Computed values

Formula  Space group  Theory  Volume [Å³/atom]  experiment
K2CoO3  Cmcm, orthorhombic  r2SCAN+rVV10  18  -
CoNi2Al4  P4/mmm, tetragonal  r2SCAN meta-GGA  13  -
Cr3S4  I41/amd, tetragonal  r2SCAN meta-GGA  18  Cr3S4 (C2/m): volume 15.71 Å³/atom (diffraction)
CsNaTe2  I4/mcm, tetragonal  r2SCAN+rVV10  41  -
Cr5Ga  C2/m  r2SCAN+rVV10  13  -
RbAg(CN)3  C222, orthorhombic  r2SCAN meta-GGA  36  -
LiBeF3 (lithium trifluoroberyllate)  Pbca, orthorhombic  r2SCAN0  9  -
LiAlC  F-43m, cubic  r2SCAN meta-GGA  10  -